Calculated properties

Calculations on VCa₁₁Sr₄O₁₆ (I4/mmm) with r²SCAN0 yield a calculated E_gap of 4.40 eV.
With G0W0 with spin-orbit coupling, we obtain for TiRb₂O₃ (Cmce) a calculated E_gap of 6.64 eV.
Calculations on BeMg₃S₄ (I4̄2m) with HSE06 yield a calculated E_gap of 4.52 eV.
With HSE06, we obtain for TeO₃ (R3̄c) a calculated E_gap of 3.02 eV. Experiment gives it a band gap of 3.1 eV (reanalysis of a published diffuse reflectance spectrum).
Calculations on Ga₈Cd₇MgP₈S₈ (P1) with r²SCANh yield a calculated E_gap of 2.35 eV.
Calculations on AgNaTe (Cmcm) (spin-unpolarized) with r²SCAN+rVV10 yield a calculated E_gap of 1.75 eV.
With DD-r²SCANH with spin-orbit coupling, we obtain for ZnSrO₂ (Pnma) a calculated E_gap of 5.02 eV. In the lab, ZnSrO2 (Pnma) shows a band gap of 3.95 eV (nanostructure, optical absorption edge).
With HSE06, we obtain for ZnMg₄Se₅ (Cmc2₁) a calculated E_gap of 3.39 eV.
Calculations on Nd₃S₂Br₅ (Pnma) with HSE06 (remark: 4f levels left out) yield a calculated E_gap of 3.90 eV.
Calculations on Al₂₀Cr₂Y (Fd3̄m) with r²SCAN yield a calculated E_gap of 0.00 eV.
With HSE06, we obtain for V₁₅FeSi₈O₅₆ (R3) a calculated E_gap of 2.13 eV.
Calculations on Rb₂Mn₂C₁₂O₁₂·2H₂O (P2₁/c) with HSE06 yield a calculated E_gap of 3.62 eV.
With r²SCAN+rVV10, we obtain for Cd₂AgLi₉ (P1̄) a calculated E_gap of 0.00 eV.
With HSE06, we obtain for calcite-type FeBO₃ a calculated E_gap of 3.69 eV.
With HSE06+D3, we obtain for Cd4TeS3 (P-43m) a calculated E_gap of 1.69 eV.
With r²SCAN, we obtain for Zn₂SiSe₄ (I4̄2m) a calculated E_gap of 2.57 eV.
With r²SCAN+rVV10, we obtain for Zn₃Mg₆Sr (C2/m) a calculated E_gap of 0.00 eV.
With r²SCANh, we obtain for orthorhombic Ca₂Ge a calculated E_gap of 0.97 eV.
Calculations on AlLiRb₂H₆ (P3̄m1) with DD-r²SCANH with spin-orbit coupling yield a calculated E_gap of 5.13 eV.
Calculations on SnUO (P4/nmm) with HSE06+D3 yield a calculated E_gap of 0.00 eV.
Calculations on Sn2O3 (R-3) with QSGW yield a calculated E_gap of 4.56 eV.
Calculations on ZnO with DD-r²SCANH with spin-orbit coupling yield a calculated E_gap of 3.19 eV. Experimentally, ZnO (P63mc) has a band gap of 3.4 eV (wurtzite, 300 K).
Calculations on HfSc₂N₃ (C2/m) with r²SCAN yield a calculated E_gap of 0.00 eV.
Calculations on Ti₇GaF₂₄ (P1̄) with r²SCAN+U yield a calculated E_gap of 1.36 eV.